crystal, symmetry, lab value, theory, remark, E_f [eV/atom]
orthorhombic ZrS2, "Pca2_1, orthorhombic", ZrS2 (P-3m1): formation enthalpy = -576.9 kJ/mol (at 298 K), LDA, doubtful: it includes the strain energy of another functional's geometry, -1.6
rock-salt LiBr, Fm-3m, "formation enthalpy = -83.9 kcal/mol (NaCl type, 298 K)", SCAN, -, -1.8
rhombohedral Al4CuPt3, "R3, rhombohedral", -, r²SCAN, -, -0.9
rhombohedral Sn6CuAg5, "R-3, rhombohedral", -, r²SCAN, -, 0.1
rhombohedral ZnMgSSe, "R3m, rhombohedral", -, GGA-PBEsol, -, -1.0
monoclinic Pd4GeSi3, "Pm, monoclinic", -, RPBE, doubtful: it includes the strain energy of another functional's geometry, -0.4
orthorhombic PdSeS, "Pca2_1, orthorhombic", -, GGA-PBEsol, -, -0.3
monoclinic Al6PN5, "Cm, monoclinic", -, SevenNet-l3i5 (machine-learned potential), -, -1.1